First-principles data

## CuAgBrI (space group R3m)
PBE results
me*: 0.16 m_0

## monoclinic CuGaSSe (space group #9), at a pressure of 4 GPa
PBEsol results
length of lattice vector a: 7.561 Å
b lattice parameter: 7.561 Å
lattice parameter c: 6.488 Å
mass per unit volume: 5.354 g/cm^3
average nearest-neighbor distance ⟨dNN⟩: 2.267 Å
shortest center-to-vertex distance in the S coordination polyhedron: 2.216 Å

## In4TeSe2S (space group P3m1)
PET-MAD-S 1.6+D3(BJ) (machine-learned potential) results
lowest zone-center optical phonon frequency (negative if imaginary): 18.71 1/cm

## Co3ZnSi5 (space group P3m1), +3.6% biaxial strain in the (0001) plane, other dimensions held
PBE results
average nearest-neighbor distance ⟨dNN⟩: 2.351 Å
shortest center-to-vertex distance in the Zn coordination polyhedron: 2.453 Å
maximum first-shell Zn–neighbour separation r_max: 2.858 Å

## hexagonal In2SeS (space group #187)
PBE+D3(BJ) results
single-crystal elastic constant C13: 12.48 GPa
single-crystal elastic constant C33: 36.43 GPa
single-crystal elastic constant C44: 10.74 GPa

## orthorhombic Ba2PbO4 (space group #55)
LDA results
calculated E_gap: 1.18 eV
experimental value: Ba2PbO4 (tetragonal, I4/mmm): band gap = 1.7 eV (powder)

## tetragonal NbVO4 (space group #109)
PBEsol results
heat of formation: -2.62 eV per atom

## tetragonal InLiO (space group #123)
rSCAN results
calculated E_gap: 0.00 eV

## monoclinic Ti5S8 (space group #12), -1.2% equibiaxial strain in (001)
GFN1-xTB (tight binding) results
remark: doubtful: it relaxed to a cell whose proportions differ from the given one's by over 8%
calculated E_gap: 0.00 eV

## tetragonal B3Al2Sb5 (space group #119), +0.5% equibiaxial strain in (001)
PBE results
strain energy Es: 0.454 meV atom⁻¹
mean in-plane normal stress in the tension-positive convention: 0.643 GPa

## trigonal Zr2WMoS8 (space group #156), uniaxial [1-100] strain of +0.75%
PBE+D3(BJ) results
length of lattice vector a: 3.351 Å
lattice parameter c: 24.11 Å
mass per unit volume: 5.120 g/cm^3
average nearest-neighbor distance ⟨dNN⟩: 2.484 Å
shortest center-to-vertex distance in the S coordination polyhedron: 2.442 Å
maximum first-shell S–neighbour separation r_max: 2.530 Å

## rhombohedral MnAg (space group #166), at the lattice parameters of MnCu
LDA (VWN) results
net spin moment: 0.00 μ_B/atom

## trigonal In2Ga5AlN8 (space group #156)
RPBE results
calculated E_gap: 0.68 eV

## Cs2Pb2Cl3I3 (space group P-4m2)
PBEsol results
heat of formation: -1.33 eV per atom

## monoclinic W3Pt2Si4 (space group #12)
WC results
DOS within ~0.2 eV of EF: 0.501 states/eV per atom

## monoclinic Sb2As2Se3Te3 (space group #6), uniaxial strain ∥ [100]: +2.4%, transverse dimensions constant
HSE06@PBE results
calculated lowest direct band-gap energy E_dir: 0.674 eV

## orthorhombic WHfV2O8 (space group #65), at the lattice parameters of WTiV2O8
LDA results
calculated E_gap: 0.00 eV

## cubic LaRu4As12 (space group #204), at the lattice parameters of LaRu4P12
PBEsol results
average nearest-neighbor distance ⟨dNN⟩: 2.359 Å
mean As-site bond distance (CN = 4): 2.355 Å

## tetragonal TaVO5 (space group #107), at the lattice parameters of TaNbO5
RPBE results
remark: doubtful: the gap is so narrow that the bands may be crossed or inverted
calculated E_gap: 0.12 eV

## rhombohedral Li9P2N (space group #166)
PBEsol results
hole effective mass mh* harmonically averaged over directions: 0.930 m_0

## ZrTi3O8 (space group C2/m), +1% biaxial strain in the (001) plane
LDA results
maximum first-shell Zr–neighbour separation r_max: 2.070 Å
εzz (z normal to the (001) plane): -1.286 %

## hexagonal GeSiC2 (space group #187), uniaxial [0001] strain of +1%
vdW-DF-cx results
atomic volume: 15.2 Å³/atom

## trigonal W3Mo5N8 (space group #164), -2% equibiaxial strain in (0001)
PBEsol results
DOS within ~0.4 eV of EF: 0.371 states/eV per atom
strain energy Es: 21.27 meV atom⁻¹
mean in-plane normal stress in the tension-positive convention: -17.00 GPa

## NaLi5P2 (space group P3m1), +2% biaxial strain in the (0001) plane, other dimensions held
PBEsol results
lowest zone-center optical phonon frequency (negative if imaginary): 108.4 1/cm
average electronic part of the relative permittivity: 6.958
directionally averaged long-wavelength refractive index: 2.638